DFT results

Within r²SCANh, CdZnSSe (Pmm2) is found to have a computed band gap E_g of 1.96 eV. When Cd0.5Zn0.5S0.5Se0.5 (wurtzite, P63mc) is measured, the band gap is 2.45 eV (film, 300 K, optical transmission).

Within HSEsol, a nanosheet of indium gallium telluride InGaTe2 is found to have a computed band gap E_g of 1.79 eV.

Cs2Pb2Cl3IBr2 (No. 25) (-1% biaxial strain in the (001) plane) was studied in GGA-PBE, where its computed band gap E_g equals 1.66 eV.

Within HSE06@PBE, GaAlN2 (Pmn21) is found to have a computed band gap E_g of 4.27 eV.

Within HSE06@PBE, Cs3NbO8 (I-42m) is found to have a computed band gap E_g of 5.14 eV.

Within HSEsol, the potassium silver gallium hydride K2AgGaH6 (No. 225) (at 3 GPa) is found to have a computed band gap E_g of 0.00 eV.

YF3 (Fm-3m) (on the lattice of BiF3) was studied in GW (G₀W₀@PBE), where its computed band gap E_g equals 8.43 eV.

PbZrO3 (Pnma) was studied in AM05, where its computed band gap E_g equals 2.63 eV.

Within HSE06@PBE, the gallium aluminum oxide GaAlO3 (No. 148) (+2.4% uniaxial strain along [0001], other dimensions held) is found to have a computed band gap E_g of 5.20 eV. As measured, GaAlO3 (alloy, R-3c) has a band gap of 6.45 eV (film, XPS energy-loss onset).

Within HSE, La2Ti2O7 pyrochlore (+1% uniaxial strain along [110]) is found to have a computed band gap E_g of 4.28 eV. As measured, unstrained La2Ti2O7 (monoclinic perovskite, P21) has a band gap of 3.8 eV.

Within GGA-PBE, the gallium aluminum arsenide GaAl2As3 (No. 119) (-1% biaxial strain in the (001) plane) is found to have a computed band gap E_g of 1.15 eV.

Within WC, Ti2AgCu3 (P3m1) is found to have a computed band gap E_g of 0.00 eV.